DFT results

ordered Mg<sub>0.8</sub>Zn<sub>0.2</sub>Se (R3m, rhombohedral) (pressurized to 6 GPa) was studied in r2SCAN+D4, where its calculated band gap equals 2.91 eV.
Within r2SCAN+SOC, CaCdCu4O6 (Pmm2) (-3% biaxial strain in the (100) plane) is found to have a calculated band gap of 0.00 eV.
BaEu<sub>4</sub>La (P4/mmm, tetragonal) was studied in HSEsol, where its calculated band gap equals 0.00 eV.
Within DFT (LDA), BaSrTiNbO<sub>6</sub> (F-43m, cubic) (same cell size and shape as BaSrZrNbO<sub>6</sub>) is found to have a calculated band gap of 0.00 eV.
Within WC, BaAgAl (P4/nmm, tetragonal) (same cell size and shape as BaAgSn) is found to have a calculated band gap of 0.00 eV.
Within HSE06+D3(BJ), ordered Zr<sub>0.25</sub>Ti<sub>0.75</sub>Te<sub>2</sub> (R-3m, rhombohedral) (-1.5% strain along the [1-100] axis, no transverse cell relaxation) is found to have a calculated band gap of 0.00 eV.
MgIn2Se4 (Fd-3m) was studied in GW (G₀W₀@r2SCAN), where its calculated band gap equals 1.96 eV.
Within TASK, LuTaN2O (Fmm2) is found to have a calculated band gap of 2.20 eV.
Ag<sub>2</sub>In (R3m, rhombohedral) was studied in DFT (LDA), where its calculated band gap equals 0.00 eV.
Within sX-LDA, Ge<sub>5</sub>Si<sub>2</sub>C (Cmm2, orthorhombic) is found to have a calculated band gap of 0.00 eV.
PtRh<sub>3</sub> (Pm-3m, cubic) was studied in HSE12s, where its calculated band gap equals 0.00 eV.
ordered Nb<sub>0.4</sub>Ta<sub>0.6</sub> (C2/m, monoclinic) was studied in hybrid DFT (HSE06), where its calculated band gap equals 0.00 eV.
TaV<sub>3</sub>CN (Cm, monoclinic) was studied in DFT (r2SCAN), where its calculated band gap equals 0.00 eV.
VRu<sub>2</sub>Zn (P4/mmm, tetragonal) (-1.5% strain along the [110] axis, no transverse cell relaxation) was studied in hybrid DFT (HSE06), where its calculated band gap equals 0.00 eV.
Within DFT (LDA), Sn<sub>2</sub>P<sub>2</sub>Te<sub>5</sub> (P-3m1, trigonal) (remark: doubtful: the gap is so narrow that the bands may be crossed or inverted) is found to have a calculated band gap of 0.12 eV.
AgInSe2 (R-3m) (+1.5% uniaxial strain along [1-100]) was studied in DFT (LDA), where its calculated band gap equals 0.00 eV. As measured, unstrained AgInSe2 (I-42d) has a band gap of 1.22 eV (single crystal, 295 K, optical absorption edge).
Within GW (G₀W₀@PBEsol), BiSbTe5 (Cm) (-1% uniaxial strain along [010]) is found to have a calculated band gap of 0.76 eV.
Within SG4, InScO<sub>2</sub> (R-3m, rhombohedral) is found to have a calculated band gap of 0.00 eV.
Sr<sub>3</sub>La<sub>2</sub>O<sub>6</sub> (I4/mmm, tetragonal) was studied in TASK, where its calculated band gap equals 3.95 eV.
Within DD-r2SCANH, SrCaAuSb (F-43m, cubic) ([100] axis strained uniaxially by -0.75%) is found to have a calculated band gap of 0.80 eV.
Within HSE06+D3(BJ), C2Br4S2 (P21/c) (on the lattice of C2Cl4S2) is found to have a calculated band gap of 3.69 eV.
ordered Mg<sub>0.5</sub>Cd<sub>0.5</sub>O (R3m, rhombohedral) was studied in PBEsol0, where its calculated band gap equals 2.78 eV.
Mn4Rh4Bi3Sb (P-43m) was studied in r2SCAN+rVV10, where its calculated band gap equals 0.00 eV.
Within HSE06+D3(BJ), ordered GaSbTe<sub>2.5</sub>Se<sub>0.5</sub> (Cm, monoclinic) is found to have a calculated band gap of 0.95 eV.
Within hybrid DFT (HSE06), Nb10SnPb (C2/m) (-0.75% uniaxial strain along [100]) is found to have a calculated band gap of 0.00 eV.
Within DFT (LDA), SrHg3Ga (I4mm) (on the lattice of SrZn3Ga) is found to have a calculated band gap of 0.00 eV.
ordered Mg<sub>1.75</sub>Zn<sub>0.25</sub>Si (P-43m, cubic) was studied in DFT (r2SCAN), where its calculated band gap equals 0.00 eV.
ScPd2Zn3 (P6/mmm) was studied in hybrid DFT (HSE06), where its calculated band gap equals 0.00 eV.
Al<sub>4</sub>As<sub>3</sub>Bi (P-43m, cubic) was studied in QSGW, where its calculated band gap equals 1.15 eV.
Hg3Zn5S5Se3 (P3m1) (+1.2% biaxial strain in the (0001) plane) was studied in SCAN0, where its calculated band gap equals 1.60 eV.
Within DD-PBE0, BaSrInAsO<sub>6</sub> (F-43m, cubic) is found to have a calculated band gap of 2.49 eV.
Within hybrid DFT (HSE06), Zr<sub>2</sub>Co<sub>2</sub>Ag (Immm, orthorhombic) (-0.75% biaxial strain parallel to (001)) (remark: doubtful: it relaxed to a cell whose proportions differ from the given one's by over 8%) is found to have a calculated band gap of 0.00 eV.